Calculated properties

According to mTASK, BeCd<sub>4</sub>Te<sub>5</sub> (I-4) (at a pressure of 2 GPa) has a calculated smallest direct gap of 2.630 eV.
According to r²SCAN, Co2NbSi2 (I4/mmm) has a density of 7.053 g/cm³, a mean distance to the nearest neighbour of 2.320 Å, a lattice constant a of 3.599 Å, a lattice constant c of 9.703 Å and a mean distance from the Nb site to its 16 nearest neighbours of 2.908 Å.
According to r²SCAN+rVV10, PdAgZn (I4mm) has a calculated band gap of 0.00 eV.
At the TASK level, Hf<sub>2</sub>N<sub>2</sub>Te (P6<sub>3</sub>/mmc) shows a density of states within about 0.2 eV of the Fermi level of 0.039 states/eV per atom.
At the r²SCAN level, HfZr<sub>2</sub>TiO<sub>8</sub> (P-42m) ((100) biaxial strain, ε<sub>∥</sub> = +1%, ε<sub>⊥</sub> = 0) shows a calculated band gap of 3.86 eV.
According to r²SCAN+SOC, HfTa2Al4 (I4/mmm) has a volume of 17.2 Å³ per atom.
According to PET-OMat-S (machine-learned potential), Ti<sub>5</sub>Fe (P4/mmm) (remark: without LO-TO splitting) has a highest zone-center phonon frequency of 305 cm⁻¹.
According to PBEsol, Mg3CdSe4 (R-3m) (on the lattice of Mg3ZnSe4) has a static dielectric constant of 17.4.
According to BLYP, Mg<sub>2</sub>Pb<sub>3</sub>S<sub>3</sub>Se<sub>2</sub> (R-3m) has a volume of 26.2 Å³ per atom.
According to HSE06, Sc<sub>2</sub>VZnN (P4/mmm) has a net magnetic moment of 0.41 μB per atom.
According to PBEsol, Li<sub>6</sub>PO<sub>5</sub>I (F-43m) has a static dielectric constant of 7.9.
According to optB88-vdW, Cu<sub>2</sub>VTe<sub>4</sub> (P-42m) has a density of states within about 0.4 eV of the Fermi level of 0.661 states/eV per atom.
At the r²SCAN+D4 level, CdZn4Se2Te3 (R3m) (-1% uniaxial strain along [1-100]) shows a volume of 26.9 Å³ per atom.
According to N12, Nb8Ni3Ru (C2/m) has a volume of 15.5 Å³ per atom.
Experimentally, unstrained Sb (R-3m) has a highest zone-centre phonon of 150.8 cm⁻¹ (single crystal, 290 K, femtosecond pump-probe reflectivity). At the r²SCAN level, gray antimony (Sb) (+2.25% shear deformation between [1-100] and [0001]) (remark: without LO-TO splitting) shows a highest zone-center phonon frequency of 158 cm⁻¹.
According to PBEsol, BaCaPtAl (R3m) has a resistivity times mean free path, ρλ (mean over directions) of 18.57 10⁻¹⁶ Ω m², a resistivity times mean free path, ρλ (in the basal plane) of 15.72 10⁻¹⁶ Ω m², a resistivity times mean free path, ρλ (along c) of 29.11 10⁻¹⁶ Ω m², a Poisson's ratio (Hill average) of 0.406, a longitudinal speed of sound in a polycrystal of 2.408 km/s and a transverse speed of sound in a polycrystal of 0.956 km/s.
At the HSE06 level, Ba<sub>2</sub>HgIn (Fm-3m) shows a formation energy of -0.50 eV per atom.
According to MACE-MPA-0 (machine-learned potential), Sr<sub>6</sub>As<sub>3</sub>I<sub>2</sub>Cl (C2/m) has a bulk modulus of 27 GPa.
According to SevenNet-0 (machine-learned potential), Ba<sub>2</sub>Pd<sub>2</sub>SiGe<sub>5</sub> (Amm2) (+1.2% shear deformation between [010] and [100]) has a lowest optical phonon at the zone centre (negative if imaginary) of 42.48 cm⁻¹.
At the LDA level, KCN (Pnma) shows a calculated band gap of 5.44 eV.
At the r²SCAN+D3(BJ)+SOC level, CuZr<sub>3</sub>N<sub>4</sub> (I4/mmm) shows a volume of 11.6 Å³ per atom.
In experiments on SiO2 (quartz, P3121) at ambient pressure, the band gap is 9.0 eV (approximate). According to DD-r²SCANH, SiO<sub>2</sub> (C222<sub>1</sub>) (at a pressure of 4 GPa) has a calculated band gap of 10.45 eV.
According to r²SCAN, YNbSe<sub>4</sub> (C2/c) (biaxially strained by -1% in the (010) plane) has a lattice constant a of 8.078 Å, a lattice constant b of 14.29 Å, a lattice constant c of 6.377 Å, a density of 5.587 g/cm³, a mean distance to the nearest neighbour of 2.568 Å and a shortest distance from Nb to its first shell of neighbours of 2.441 Å.
According to HSE06+D3(BJ), AsP<sub>7</sub> (P1) (remark: doubtful: it includes the strain energy of another functional's geometry) has a formation energy of 0.04 eV per atom.